DFT results

LDA run on hafnium zirconium carbide (HfZrC₂) (P4/mmm), (110) surface plane, 11.5 Å thick film finished: N(E) within ~0.2 eV of E_F = 0.194 states/eV per atom
PBE run on HfZrH4 (C2/m), (010) surface, 5.3 Å film finished: slab thickness between the outermost nuclei = 3.561 Å, min. internuclear distance = 1.904 Å
PBEsol run on intermetallic LaCu₂In, (110) surface slab, ~7 Å thick, outermost In replaced by Pd finished: nearest-neighbor distance averaged over all atoms = 2.718 Å, distance between the outermost atomic planes = 4.958 Å, substituent–host nearest-neighbor distance in the film = 2.753 Å
AM05 run on C1 F3 O1 Rb1 (P2₁/c), cesium dopant on a rubidium site, on 1 of 8 sublattice sites finished: calculated max. energy gap near E_F = 6.596 eV, calculated energy separation between the highest filled and lowest empty states = 6.596 eV
PBE run on Cd4S2SeTe (P3m1), Ga substituting for Cd (next to 1 S and 3 Se), 1 in 16 (remark: doubtful: it includes the strain energy of another functional's geometry) finished: substitution energy = 0.59 eV
PBEsol run on aluminum indium gallium oxide (Al₂InGaO₆) (R3) finished: calculated band gap = 3.07 eV
r2SCAN run on K2PtC2 (P-3m1), Co substituting for Pt, 1 in 6 finished: total magnetization of the cell = 1.027 Bohr magnetons, largest atomic spin magnetic moment = 1.524 Bohr magnetons
PBE run on Al4 As3 P1 (P4̄3m) finished: m_e* = 0.30 mₑ
PBEsol run on AlFe (Pm-3m), (110) surface, 8.0 Å film finished: magnetization M = 0.69 Bohr magnetons per atom
SevenNet-0 (machine-learned potential) run on scandium indium gallium oxide (ScInGa₂O₆) (Cm) finished: heat of formation = -2.25 eV/atom
PBEsol run on intermetallic PtPb₄ (P4/nbm) finished: N(E) within ~0.2 eV of E_F = 0.502 states/eV per atom
PBE+D3(BJ) run on stage-2 lithiated graphite (LiC₁₂) finished: N(E) within ~0.4 eV of E_F = 0.129 states/eV per atom
optB86b-vdW run on Cd, (001) surface slab, ~11 Å thick finished: work function Φ = 4.28 eV
PET-OMat-S (machine-learned potential) run on As1 Ga2 N1 (P4̄m2) finished: average volume per atom = 17.1 Å^3/atom
PBE+D4 run on intermetallic Mg₂Ag, (001) surface slab, ~10 Å thick, outermost Mg replaced by Li finished: work function Φ = 2.78 eV
MEAM (force field) run on CoNiAl2 (P21), (100) surface, 9.2 Å film finished: specific surface energy = 1.53 J/m²
PBE run on hexagonal CsMgCl₃, (112̄0) surface plane, 11.2 Å thick film finished: EA = 2.19 eV
r2SCAN run on cadmium mercury sulfide (CdHgS₂) (P3m1), bromine dopant on a sulfur site (next to 3 Cd and 1 Hg), 12.5% Br substitution finished: calculated max. energy gap near E_F = 0.369 eV, calculated energy separation between the highest filled and lowest empty states = 0.000 eV
PET-OMAD-S (machine-learned potential) run on CdGeO3 (R-3c) finished: average volume per atom = 10.4 Å^3/atom; vs experiment: CdGeO3 (C2/c): volume 12.98 Å³/atom (diffraction)
PBE+D3(BJ) run on Ti2N2ClBr (Pmm2) finished: shear modulus (VRH average) = 34.46 GPa, Young's modulus E in the Hill approximation = 82.92 GPa
MACE-MPA-0 (machine-learned potential) run on barium zirconium tin oxide (Ba₃Zr₂SnO₉) (Cmmm) finished: heat of formation = -3.03 eV/atom
PBEsol run on indium gallium selenide (In₅GaSe₆), two-dimensional (2D) nanosheet (remark: doubtful) finished: ionization potential = 5.92 eV
PBEsol run on B2 CsCl finished: static dielectric constant ε_0 = 8.4; vs experiment: static permittivity 7.2 (table mostly at 300 K)
r²SCAN+SOC run on ThCr2Si2-type BaZn₂P₂, (100) surface plane, 4.0 Å thick film finished: EA = 2.03 eV